Calculated properties

Sc3Ag3InSe8 (space group R-3m), neutral Sc interstitial, 30-atom cell / HSE06 / DOS within ~0.4 eV of EF 0.116 states/eV per atom
ZrAuGa2 (space group No. 123), neutral Zr on the Au site (ZrAu), relative to the pure elements, supercell of 32 atoms / PBEsol / formation energy 0.53 eV
RbNaSe (space group P4/nmm), (100) surface, 12.0 Å film / HSE06 / avg. NN distance rNN 3.030 angstrom / film thickness measured between the outermost atomic centers 9.897 angstrom / min. internuclear distance 2.748 angstrom
Hf4ZrC4N (space group R3m), neutral N interstitial, 40-atom cell, from the pure elements / PBEsol / formation energy 2.37 eV
6H-SiC / HSE06 / calculated max. energy gap near EF 2.953 eV / calculated occupied-unoccupied gap 2.953 eV; vs lab value: band gap = 2.9 eV (6H, 300 K, indirect)
TaCrN (space group P31m), S substituting for N (site 2 of 2), 1 in 9 / r2SCAN / substitution energy E_sub 0.88 eV
Ru2GeSi (space group P21), (001) surface, 4.8 Å film / LDA (remark: doubtful: it includes the strain energy of another functional's geometry) / γ_surf 2.43 J/m2
Th2Ge, (101) thin film, around 12 angstroms thick, outermost germanium swapped out for zinc / PBEsol / DOS within ~0.2 eV of EF 1.192 states/eV per atom
Ba2LaPd4Sn3 (space group No. 115), neutral Sn self-interstitial (Sn_i), 30-atom supercell / PBEsol / DOS within ~0.4 eV of EF 0.573 states/eV per atom
ordered AlSb0.5P0.5 (space group No. 115) / HSE06 / θD from elastic constants 387.6 K
BaCrO4(100) surface (space group No. 141), 7.8 Å thick / r2SCAN / γ_surf 0.27 J/m2
Hg2GePbP4 (space group I-4) / r2SCAN / E_form 0.09 eV atom⁻¹
W2MoCrC3N (space group No. 1) / PBEsol+DMFT / calculated E_gap 0.00 eV
GaB2P3(100) surface (space group No. 44), 8.4 Å thick / HSE06 / calculated minimum direct band gap 1.488 eV
Pb6S5 (space group No. 12) / PBEsol / K0 45 GPa
RuZn3, (100) thin film, around 7 angstroms thick, outermost zinc swapped out for silver / HSE06 / calculated E_gap 0.00 eV
RhPtGe2(100) surface (space group No. 31), 9.1 Å thick / HSE06 (remark: doubtful: it includes the strain energy of another functional's geometry) / γ_surf 1.73 J/m2
TiHf2TaSe8 (space group P2/m) / r2SCAN+D3(BJ) / DOS within ~0.4 eV of EF 0.331 states/eV per atom / GH 26.97 GPa / VRH Young's modulus 65.16 GPa / Poisson's ratio (Hill) 0.208
SrGeF6(110) surface (space group No. 225), 11.9 Å thick / HSE06 / γ_surf 0.54 J/m2
RaAg2SnSe4(001) surface (space group No. 23), 8.5 Å thick / HSE06 / calculated minimum direct band gap 1.988 eV
ordered In0.5Ga0.5Se0.875Te0.125 (space group No. 6), Pb substituting for In (PbIn) (site 1 of 4), site fraction 1/8 / r2SCAN+rVV10 / substitution energy E_sub 1.51 eV
CaCu2O3 (space group No. 59), N substituting for O (NO) (4-fold site), site fraction 1/24 / LDA (remark: doubtful: it includes the strain energy of another functional's geometry) / substitution energy E_sub 3.79 eV
RbSn2Br5 (space group Fmmm) / rSCAN / calculated max. energy gap near EF 2.605 eV / calculated occupied-unoccupied gap 2.605 eV; vs lab value: RbSn2Br5 (I4/mcm): optical gap = 3.2 eV (powder, optical spectroscopy)
Hf3Ru2Ni (space group No. 123) / SevenNet-0 (machine-learned potential) / E_form -0.66 eV atom⁻¹
V2Ir3Al (space group No. 123) / PBEsol / DOS within ~0.2 eV of EF 0.772 states/eV per atom / GH 144.7 GPa / VRH Young's modulus 370.3 GPa / elastic modulus C11 529.8 GPa / elastic modulus C12 118.5 GPa / elastic modulus C13 207.8 GPa
CsCdAs(100) surface (space group No. 129), 9.2 Å thick / r2SCAN / IP 2.90 eV
ZrMo3S6Te2 (space group No. 156), neutral Mo on the Te site (MoTe) (site 1 of 2), 36-atom supercell / r2SCAN+rVV10 / average nearest-neighbor outward relaxation at the defect site -0.177 angstrom / max. displacement of host atoms 0.182 angstrom
Nb3Ru(010) surface (space group No. 63), 9.0 Å thick / PBEsol / DOS within ~0.2 eV of EF 1.083 states/eV per atom
K2LaReN4 (space group No. 82) / r2SCAN / conduction-band effective mass 0.92 mₑ
V3Mo8(100) surface (space group No. 12), 14.1 Å thick / SevenNet-l3i5 (machine-learned potential) / γ_surf 2.97 J/m2
MoCuAl4 (space group No. 139), Cd substituting for Al (CdAl), site fraction 1/16 / LDA / DOS within ~0.4 eV of EF 0.169 states/eV per atom
MgYAl4 (space group No. 164), Sn substituting for Mg (SnMg), site fraction 1/6 / AM05 / DOS within ~0.4 eV of EF 0.464 states/eV per atom